Compound & Space group & Case & Functional & Result & lab value \\
\hline
GeO2 & C2221, #20 & - & PET-OMAD-S (machine-learned potential) & V/N 16.3 Å³ per atom & GeO2 (P42/mnm): volume 9.22 Å³/atom (diffraction) \\
ZrSi5N8 & I-4, #82 & -0.75% (001) biaxial strain & GFN1-xTB (tight binding) & E_strain 0.851 meV atom⁻¹; average in-plane stress (tensile positive) -1.663 GPa & - \\
NiCoMn2Sb2 & R3m, #160 & -1.6% (11-20) biaxial strain & DFT-PBE & largest local magnetic moment (spin contribution) 3.457 μB; E_strain 5.567 meV atom⁻¹; average in-plane stress (tensile positive) -3.376 GPa & - \\
BiTeI & - & 2D sheet & HSE06@PBE & calculated bandgap energy 2.05 eV & - \\
NiFe2 & C2/m, #12 & - & DFT-PBEsol & shortest bond length from Fe to its first coordination sphere 2.447 angstrom; longest center-to-vertex distance in the Fe coordination polyhedron 2.557 angstrom & - \\
Ti4TaSc & F-43m, #216 & - & DFT-PBE & mass density 6.116 g/cm³; mean NN distance 2.846 angstrom; lattice parameter a 7.682 angstrom; mean distance d_avg of the 6 nearest atoms from the Ti site 2.716 angstrom & - \\
AlSc2N3 & P-3m1, #164 & - & PET-MAD-S 1.6 (machine-learned potential) & compression modulus 214 GPa & - \\
MoWN2 & P3m1, #156 & +1.5% (0001) biaxial strain & PET-MAD-S 1.6 (machine-learned potential) & V/N 10.3 Å³ per atom & - \\